Calculated properties

Within DFT-r2SCAN, a (103)-oriented surface of Zn2Al [I4/mmm] (slab: large) is found to have a r²SCAN ΔE_ads(Cl) of -1.28 eV, a r2SCAN Ead(OH) of -1.16 eV and an atomic chlorine adsorption energy minus OH adsorption energy from the r²SCAN meta-GGA of -0.12 eV.
AlSBr [Pmmn] was studied in rev-vdW-DF2, where its total magnetic moment per atom equals 0.00 Bohr magnetons per atom.
Within DFT-r2SCAN, ordered ZrFeGe0.5Si0.5 [Pmc2_1] is found to have a volume per atom of 15.8 Å3/atom.
Within PET-OMat corrected by r2SCAN, by classical dynamics, Na22Sb7S31 [P1] (element: Na, temperature: 600, vacancies: 2) is found to have a base-10 logarithm of the sodium tracer diffusivity D* (or its upper bound) at 600 K and 2% vacancies on the Na sublattice, by MD using a DFT-corrected machine-learning potential of -4.96 cm²/s, a log₁₀ σ_Na (ionic, 600 K, 2% of Na sites vacant, value or upper limit) of 0.04 log₁₀ of S/cm and an activation energy of sodium self-diffusion with 2% vacancies on the sodium sublattice from molecular dynamics with a DFT-corrected interatomic potential of 0.12 eV.
Within DFT-PBEsol, Na9O3(PO4) [P-4m2] is found to have a volume per atom of 16.1 Å3/atom.
Within r2SCAN with the RPA's correction, a neutral Mo monovacancy (V_Mo) in Ti5MoSn3 [P6_3/mcm] is found to have a RPA-corrected E_f(V_Mo) of 0.22 eV.
La3Co4Si2B2Br [I-4m2] (no spin) was studied in DFT-r2SCAN, where its volume per atom equals 18.0 Å3/atom.
Within DFT-r2SCAN, Hg3Pt2Ir3Te6 [Cmcm] is found to have an enthalpy of formation of -0.22 eV/atom.
Sr15Fe2Ti8O35 [C2/c] was studied in DFT-r2SCAN, where its ρ equals 5.11 g/cm³, its E_compound − E_competing phases equals 9 meV/atom and its cohesive energy Ec equals 6.08 eV/atom.
ordered Cs0.5Rb0.5CO2 [Pnma] was studied in G0W0 from r2SCAN, before the exciton, where its calculated Eg (G0W0, no excitonic correction) equals 6.83 eV.
A (011)-oriented surface of Ca2Sc3HfO8 [Pmn2_1] was studied in DFT-r2SCAN, where its surface energy per unit area equals 1.27 J m-2.
Within DFT-r2SCAN, CoTaTe2 [P2_1/c] is found to have a bulk modulus of 29 GPa.
Y4Th2Zr3O14Cl2F2 [P-3m1] was studied in r2SCAN+rVV10, where its enthalpy of formation equals -3.85 eV/atom.
Sr3Mn2O8 [R-3m] was studied in DFT-HSE06, where its calculated smallest direct band-gap energy Eg,dir equals 3.64 eV and its calculated band gap with SOC equals 3.64 eV.
Within r2SCAN+D4, a (001)-oriented surface of LiBiCuSbS4 [Pmn2_1] is found to have a surface energy per unit area of 0.34 J m-2.
The (101) surface of Rb4AsBr3 [P21] was studied in r2SCAN+rVV10, where its surface energy per unit area equals 0.21 J m-2.
LaAuO2 [R-3m] was studied in DFT-r2SCAN, where its enthalpy of formation equals -2.38 eV/atom.
Within DFT-r2SCAN, Sc2Hf5NbN8 [I4/mmm] is found to have a G-modulus of 173 GPa and a Young's modulus E of 428 GPa.
Within DFT-r2SCAN, In7HfGe7BO28 [P1] (spin polarisation off) is found to have a ρ of 5.88 g/cm³ and a cohesive energy Ec of 5.04 eV/atom.
A (112)-oriented surface of CaCu2Si2 [I4/mmm] was studied in DFT-r2SCAN, where its work function φ equals 4.28 eV.
Cs2MgO2 [Ibam] was studied in DFT-r2SCAN, where its volume per atom equals 23.1 Å3/atom.
Within DFT-r2SCAN, Y2MgBe2Si2O10 [P2_1/c] is found to have a volume per atom of 10.7 Å3/atom.
A (100)-oriented surface of gamma-Ni2SiO4 was studied in r2SCAN+U, where its E_vac − E_VBM equals 6.82 eV.
Li3Au4 [R-3] was studied in DFT-r2SCAN, where its ρ equals 12.46 g/cm³, its E_compound − E_competing phases equals 12 meV/atom, its cohesive energy Ec equals 3.11 eV/atom and its D(EF) equals 0.20 per eV per atom.
Within r2SCAN+rVV10, a (10-11)-oriented surface of CdAs2O6 [P-31m] is found to have a surface energy per unit area of 1.10 J m-2.
Within r2SCAN+U, GaVF5 [C2/c] is found to have a G-modulus of 42 GPa and a Young's modulus E of 105 GPa.
A (310)-oriented surface of ordered Ba0.75Sr0.25TiO3 [I4mm] was studied in DFT-r2SCAN (remark: a learned potential puts a cut that couldn't be used 0.13 J/m² lower), where its semilocal electron affinity χ = E_vac − EC equals 3.45 eV and its semi-local DFT ionization potential (IP) equals 5.70 eV.
2H-CuInO2 [P6_3/mmc] was studied in DFT-HSE06, where its calculated smallest direct band-gap energy Eg,dir equals 2.65 eV, its ρ equals 6.37 g/cm³ and its E_compound − E_competing phases equals -9 meV/atom.
KSbS2 [P2_1/c] was studied in DFT-PBEsol, where its volume per atom equals 29.1 Å3/atom.
Within DFT-r2SCAN, Zr2Sb2O7 [C2/c] is found to have a clamped-ion dielectric permittivity ε(∞) of 5.18, a frequency of the softest optical mode at the Brillouin-zone center of -110 cm⁻¹ and a top of the phonon spectrum at Γ with the LO–TO correction applied of 722 cm⁻¹.
Within PBEsol ΔSCF, scaled to measurement, BaCa3Mg8N8 [P-3m1] is found to have an estimated lowest 4f→5d absorption energy of Ce³⁺ of 1.89 eV.
BaRh8Ga6Bi2 [P4/nmm] was studied in DFT-r2SCAN, where its G-modulus equals 50 GPa and its Young's modulus E equals 130 GPa.